vanadium tetrafluoride (P2₁/c), at 300 K by r2SCAN+U+rVV10 => lattice thermal conductivity κL 2.6 W m-1 K-1, kL (no isotope scattering) 2.6 W m-1 K-1, lattice thermal conductivity κL for 100 nm grains 2.4 W m-1 K-1, phonon thermal diffusivity 0.96 mm²/s, CV per unit volume 2.72 MJ/(m³ K), heat-capacity-weighted anharmonic linewidth (% of frequency) 5.2
Sr2CuTe2F2 (P-4m2), at 300 K by r²SCAN (remark: metallic, and in good metals electrons carry most of the heat; the lattice part leaves out scattering by electrons, so may be too high) => lattice thermal conductivity κL 2.3 W m-1 K-1, kL (no isotope scattering) 2.3 W m-1 K-1, lattice thermal conductivity κL for 100 nm grains 1.7 W m-1 K-1, phonon thermal diffusivity 1.4 mm²/s, CV per unit volume 1.69 MJ/(m³ K), heat-capacity-weighted anharmonic linewidth (% of frequency) 2.7
Nb₂Ba₄TeO₁₂ (R3m), at 300 K by r²SCAN => lattice thermal conductivity κL 2.3 W m-1 K-1, kL (no isotope scattering) 2.3 W m-1 K-1, lattice thermal conductivity κL for 100 nm grains 1.8 W m-1 K-1, phonon thermal diffusivity 1.0 mm²/s, CV per unit volume 2.30 MJ/(m³ K), heat-capacity-weighted anharmonic linewidth (% of frequency) 2.4
ScBiO₄ (Cmmm), at 300 K by r²SCAN => lattice thermal conductivity κL 23 W m-1 K-1, kL (no isotope scattering) 23 W m-1 K-1, lattice thermal conductivity κL for 100 nm grains 13 W m-1 K-1, phonon thermal diffusivity 9.1 mm²/s, CV per unit volume 2.51 MJ/(m³ K), heat-capacity-weighted anharmonic linewidth (% of frequency) 1.3
X1-holmium monosilicate, at 600 K by r²SCAN => lattice thermal conductivity κL 1.6 W m-1 K-1, kL (no isotope scattering) 1.6 W m-1 K-1, lattice thermal conductivity κL for 100 nm grains 1.5 W m-1 K-1, phonon thermal diffusivity 0.54 mm²/s, CV per unit volume 3.04 MJ/(m³ K), heat-capacity-weighted anharmonic linewidth (% of frequency) 5.1
alpha-zinc phosphate, at 600 K by r²SCAN => lattice thermal conductivity κL 1.3 W m-1 K-1, kL (no isotope scattering) 1.3 W m-1 K-1, lattice thermal conductivity κL for 100 nm grains 1.2 W m-1 K-1, phonon thermal diffusivity 0.44 mm²/s, CV per unit volume 2.81 MJ/(m³ K), heat-capacity-weighted anharmonic linewidth (% of frequency) 6.7
La₂Te₄SeS (Amm2), at 600 K by r2SCAN+rVV10 (remark: metallic, and in good metals electrons carry most of the heat; the lattice part leaves out scattering by electrons, so may be too high) => lattice thermal conductivity along the a axis 2.4 W m-1 K-1, κ_lat (b axis) 2.1 W m-1 K-1, κph ∥ c 0.35 W m-1 K-1
EuLi₂SiO₄ (P3₁21), at 300 K by r²SCAN => lattice thermal conductivity along the a axis 3.5 W m-1 K-1, κ_lat (b axis) 3.5 W m-1 K-1, κph ∥ c 3.3 W m-1 K-1
La2NI3 (C2/m), at 300 K by r2SCAN+rVV10 => lattice thermal conductivity κL 1.6 W m-1 K-1, kL (no isotope scattering) 1.6 W m-1 K-1, lattice thermal conductivity κL for 100 nm grains 1.3 W m-1 K-1, phonon thermal diffusivity 1.4 mm²/s, CV per unit volume 1.16 MJ/(m³ K), heat-capacity-weighted anharmonic linewidth (% of frequency) 3.2
chalcopyrite AlInAs₂, at 600 K by r2SCAN+rVV10 => lattice thermal conductivity along the a axis 8.6 W m-1 K-1, κ_lat (b axis) 8.6 W m-1 K-1, κph ∥ c 7.8 W m-1 K-1
Sn3GeTe4 (R3m), at 300 K by r2SCAN+rVV10 => lattice thermal conductivity along the a axis 2.0 W m-1 K-1, κ_lat (b axis) 2.0 W m-1 K-1, κph ∥ c 2.0 W m-1 K-1
BaCaZnAs2 (Cmc21), at 600 K by r2SCAN+rVV10 => lattice thermal conductivity κL 1.2 W m-1 K-1, kL (no isotope scattering) 1.2 W m-1 K-1, lattice thermal conductivity κL for 100 nm grains 0.98 W m-1 K-1, phonon thermal diffusivity 0.76 mm²/s, CV per unit volume 1.56 MJ/(m³ K), heat-capacity-weighted anharmonic linewidth (% of frequency) 4.0
BiCu3S4 (I-42m), at 300 K by r²SCAN (remark: metallic, and in good metals electrons carry most of the heat; the lattice part leaves out scattering by electrons, so may be too high) => lattice thermal conductivity κL 2.8 W m-1 K-1, kL (no isotope scattering) 2.8 W m-1 K-1, lattice thermal conductivity κL for 100 nm grains 1.8 W m-1 K-1, phonon thermal diffusivity 1.4 mm²/s, CV per unit volume 1.91 MJ/(m³ K), heat-capacity-weighted anharmonic linewidth (% of frequency) 2.6
Na3Ca3AlP4 (P63mc), at 600 K by r²SCAN => lattice thermal conductivity κL 1.1 W m-1 K-1, kL (no isotope scattering) 1.1 W m-1 K-1, lattice thermal conductivity κL for 100 nm grains 1.0 W m-1 K-1, phonon thermal diffusivity 0.64 mm²/s, CV per unit volume 1.75 MJ/(m³ K), heat-capacity-weighted anharmonic linewidth (% of frequency) 6.1
RuRhF₆ (R-3), at 600 K by r²SCAN => lattice thermal conductivity along the a axis 7.8 W m-1 K-1, κ_lat (b axis) 7.8 W m-1 K-1, κph ∥ c 12 W m-1 K-1
Cd₃TeSe₂ (Fdd2), at 300 K by r2SCAN+rVV10 => lattice thermal conductivity κL 2.7 W m-1 K-1, kL (no isotope scattering) 2.7 W m-1 K-1, lattice thermal conductivity κL for 100 nm grains 1.5 W m-1 K-1, phonon thermal diffusivity 2.1 mm²/s, CV per unit volume 1.32 MJ/(m³ K), heat-capacity-weighted anharmonic linewidth (% of frequency) 3.2
Y3AuS6 (P-1), at 600 K by r²SCAN => lattice thermal conductivity κL 1.9 W m-1 K-1, kL (no isotope scattering) 1.9 W m-1 K-1, lattice thermal conductivity κL for 100 nm grains 1.4 W m-1 K-1, phonon thermal diffusivity 1.1 mm²/s, CV per unit volume 1.75 MJ/(m³ K), heat-capacity-weighted anharmonic linewidth (% of frequency) 4.7
CuAu-ordered copper indium telluride, at 300 K by r2SCAN+rVV10 => lattice thermal conductivity κL 8.3 W m-1 K-1, kL (no isotope scattering) 8.4 W m-1 K-1, lattice thermal conductivity κL for 100 nm grains 4.2 W m-1 K-1, phonon thermal diffusivity 6.1 mm²/s, CV per unit volume 1.35 MJ/(m³ K), heat-capacity-weighted anharmonic linewidth (% of frequency) 1.5; vs experiment: CuInTe2 (chalcopyrite, I-42d): thermal conductivity 4.9 W/(m K) (300 K)
GaSnO₄B (Pnma), at 600 K by r²SCAN => lattice thermal conductivity along the a axis 2.2 W m-1 K-1, κ_lat (b axis) 3.8 W m-1 K-1, κph ∥ c 2.1 W m-1 K-1
CdBa₂Br₆ (P2₁/c), at 300 K by r2SCAN+rVV10 => lattice thermal conductivity κL 0.64 W m-1 K-1, kL (no isotope scattering) 0.65 W m-1 K-1, lattice thermal conductivity κL for 100 nm grains 0.54 W m-1 K-1, phonon thermal diffusivity 0.52 mm²/s, CV per unit volume 1.24 MJ/(m³ K), heat-capacity-weighted anharmonic linewidth (% of frequency) 4.9
xenotime YPO4 (I41/amd), at 300 K by r²SCAN => lattice thermal conductivity κL 17 W m-1 K-1, kL (no isotope scattering) 17 W m-1 K-1, lattice thermal conductivity κL for 100 nm grains 11 W m-1 K-1, phonon thermal diffusivity 7.6 mm²/s, CV per unit volume 2.29 MJ/(m³ K), heat-capacity-weighted anharmonic linewidth (% of frequency) 0.93; vs experiment: thermal conductivity 12.02 W/(m K) (polycrystal, 98% dense, 293 K, from thermal diffusivity and specific heat)
Ru2Sb3P (Pm), at 300 K by r²SCAN => lattice thermal conductivity along the a axis 14 W m-1 K-1, κ_lat (b axis) 17 W m-1 K-1, κph ∥ c 14 W m-1 K-1
6H-perovskite MgBa₃Sb₂O₉, at 600 K by r²SCAN => lattice thermal conductivity κL 1.7 W m-1 K-1, kL (no isotope scattering) 1.8 W m-1 K-1, lattice thermal conductivity κL for 100 nm grains 1.6 W m-1 K-1, phonon thermal diffusivity 0.64 mm²/s, CV per unit volume 2.71 MJ/(m³ K), heat-capacity-weighted anharmonic linewidth (% of frequency) 5.3
yttrium scandate (Pnma), at 600 K by r²SCAN => lattice thermal conductivity along the a axis 2.1 W m-1 K-1, κ_lat (b axis) 2.1 W m-1 K-1, κph ∥ c 2.1 W m-1 K-1
Cr₃GaMn₂Se₈ (R-3m), at 600 K by r²SCAN => lattice thermal conductivity κL 3.3 W m-1 K-1, kL (no isotope scattering) 3.3 W m-1 K-1, lattice thermal conductivity κL for 100 nm grains 2.1 W m-1 K-1, phonon thermal diffusivity 1.8 mm²/s, CV per unit volume 1.87 MJ/(m³ K), heat-capacity-weighted anharmonic linewidth (% of frequency) 2.1
PdMg₂O₄ (Imma), at 600 K by r²SCAN => lattice thermal conductivity along the a axis 14 W m-1 K-1, κ_lat (b axis) 23 W m-1 K-1, κph ∥ c 13 W m-1 K-1
dicobalt germanide (Pnma), at 600 K by r²SCAN (remark: metallic, and in good metals electrons carry most of the heat; the lattice part leaves out scattering by electrons, so may be too high) => lattice thermal conductivity along the a axis 1.7 W m-1 K-1, κ_lat (b axis) 2.9 W m-1 K-1, κph ∥ c 2.3 W m-1 K-1
dibarium trisilicate (P2₁), at 300 K by r²SCAN => lattice thermal conductivity κL 1.6 W m-1 K-1, kL (no isotope scattering) 1.6 W m-1 K-1, lattice thermal conductivity κL for 100 nm grains 1.3 W m-1 K-1, phonon thermal diffusivity 0.87 mm²/s, CV per unit volume 1.80 MJ/(m³ K), heat-capacity-weighted anharmonic linewidth (% of frequency) 3.0
Ca₃Al₂Se₆O₁₈ (R-3c), at 300 K by r²SCAN => lattice thermal conductivity along the a axis 3.3 W m-1 K-1, κ_lat (b axis) 3.3 W m-1 K-1, κph ∥ c 2.6 W m-1 K-1
Sn3O4 (P42/mbc), at 300 K by r²SCAN => lattice thermal conductivity κL 7.1 W m-1 K-1, kL (no isotope scattering) 7.3 W m-1 K-1, lattice thermal conductivity κL for 100 nm grains 3.8 W m-1 K-1, phonon thermal diffusivity 3.5 mm²/s, CV per unit volume 2.02 MJ/(m³ K), heat-capacity-weighted anharmonic linewidth (% of frequency) 1.7
Al₂GeO₄ (Ama2), at 300 K by r²SCAN => lattice thermal conductivity along the a axis 10 W m-1 K-1, κ_lat (b axis) 9.4 W m-1 K-1, κph ∥ c 15 W m-1 K-1
HfLa₂O₅ (Pnma), at 300 K by r²SCAN => lattice thermal conductivity κL 5.4 W m-1 K-1, kL (no isotope scattering) 5.4 W m-1 K-1, lattice thermal conductivity κL for 100 nm grains 3.3 W m-1 K-1, phonon thermal diffusivity 2.6 mm²/s, CV per unit volume 2.07 MJ/(m³ K), heat-capacity-weighted anharmonic linewidth (% of frequency) 2.4